{"compound": "TaO", "space_group": "R-3m, rhombohedral", "method": "vdW-DF3-opt1", "volume [Å³ per atom]": 11, "experimental value": "TaO (Fm-3m): volume = 10.81 Å³/atom (diffraction)"}
{"compound": "ordered Si0.5Ge0.5", "space_group": "Fmmm, orthorhombic", "system": "-0.5% biaxial strain in the (001) plane", "method": "AM05", "volume [Å³ per atom]": 23}
{"compound": "MgLa2SiO6", "space_group": "I4/m", "system": "+1.2% biaxial strain in the (001) plane", "method": "mBEEF", "volume [Å³ per atom]": 11}
{"compound": "Al5P3O3", "space_group": "Pmm2, orthorhombic", "method": "SevenNet-0 (machine-learned potential)", "volume [Å³ per atom]": 18}
{"compound": "CaZn3Te4", "space_group": "P-4m2", "method": "PET-OMAD-S (machine-learned potential)", "volume [Å³ per atom]": 31}
{"compound": "AlGaBSb3", "space_group": "Imm2, orthorhombic", "method": "LAK", "volume [Å³ per atom]": 27}
{"compound": "PtY2Si", "space_group": "Amm2, orthorhombic", "method": "WC", "volume [Å³ per atom]": 22}
{"compound": "ZnCd5S4Se2", "space_group": "Pmm2, orthorhombic", "method": "SevenNet-0 (machine-learned potential)", "volume [Å³ per atom]": 26}
{"compound": "YLiSTe", "space_group": "P3m1, trigonal", "method": "MS2", "volume [Å³ per atom]": 26}
{"compound": "Al2CdS4", "space_group": "I4/m, tetragonal", "method": "mBEEF", "volume [Å³ per atom]": 24, "experimental value": "Al2CdS4 (I-4): volume = 22.82 Å³/atom (diffraction)"}
{"compound": "HgLiCsSe2", "space_group": "I-4m2, tetragonal", "method": "HSE06 hybrid DFT", "volume [Å³ per atom]": 29}
{"compound": "Sn2Cu", "space_group": "Fm-3m, cubic", "method": "DFT (PBEsol)", "volume [Å³ per atom]": 22}
{"compound": "GeSn6C", "space_group": "P3m1, trigonal", "method": "HSE06 hybrid DFT", "volume [Å³ per atom]": 28}
{"compound": "NiRh2ScB", "space_group": "P4/mmm, tetragonal", "method": "DFT (PBEsol)", "volume [Å³ per atom]": 13}
{"compound": "Pd3Pt5", "space_group": "R-3m, rhombohedral", "method": "DFT (PBEsol)", "volume [Å³ per atom]": 15}
{"compound": "AgSi2P3", "space_group": "Imm2, orthorhombic", "method": "vdW-DF-cx", "volume [Å³ per atom]": 20}
{"compound": "AuAgGe2Se2S4", "space_group": "Cm, monoclinic", "method": "HSE06+D3(BJ)", "volume [Å³ per atom]": 23}
{"compound": "Ti2Zr2GeSi", "space_group": "P4mm, tetragonal", "system": "+1% biaxial strain in the (001) plane", "method": "HISS", "volume [Å³ per atom]": 18}
{"compound": "Li3Fr2Cl5", "space_group": "C2/m, monoclinic", "method": "PET-MAD-S 1.6 (machine-learned potential)", "volume [Å³ per atom]": 28}
{"compound": "AlSc3O", "space_group": "Pmmm, orthorhombic", "method": "r2SCAN-L", "volume [Å³ per atom]": 17}
{"compound": "GaRuAg", "space_group": "Pmmm, orthorhombic", "method": "LAK", "volume [Å³ per atom]": 19}
{"compound": "Cu2LiCsBr4", "space_group": "I222, orthorhombic", "system": "-1% uniaxial strain along [100]", "method": "vdW-DF3-opt1", "volume [Å³ per atom]": 30}
{"compound": "ordered NaBr0.5Cl0.5", "space_group": "Cmmm, orthorhombic", "method": "HSE06 hybrid DFT", "volume [Å³ per atom]": 34}
{"compound": "Hf2CuGa", "space_group": "Fm-3m", "method": "PET-MAD-S 1.6 (machine-learned potential)", "volume [Å³ per atom]": 17}
{"compound": "Ga5In2N4As3", "space_group": "Cm, monoclinic", "method": "r2SCAN meta-GGA", "volume [Å³ per atom]": 17}
{"compound": "B2Al2N3As", "space_group": "Cmm2, orthorhombic", "method": "MACE-MPA-0 (machine-learned potential)", "volume [Å³ per atom]": 11}
{"compound": "Ga2Ru", "space_group": "Fddd, orthorhombic", "system": "-2% biaxial strain in the (100) plane", "method": "PET-OMAD-S (machine-learned potential)", "volume [Å³ per atom]": 13}
{"compound": "Al3B2As5", "space_group": "R3m, rhombohedral", "system": "+2.4% biaxial strain in the (10-10) plane", "method": "r2SCANh", "volume [Å³ per atom]": 20}
{"compound": "SnNiRhCd", "space_group": "F-43m, cubic", "method": "rMS-RPBEl", "volume [Å³ per atom]": 16}
{"compound": "Ni2Rh3Ti3B", "space_group": "P-62m, hexagonal", "method": "vdW-DF2", "volume [Å³ per atom]": 14}
{"compound": "Sc3InB4", "space_group": "Pmmm", "method": "r2SCAN meta-GGA", "volume [Å³ per atom]": 13}
{"compound": "In3GaSb2As2", "space_group": "Cm", "method": "DFT (PBEsol)", "volume [Å³ per atom]": 30}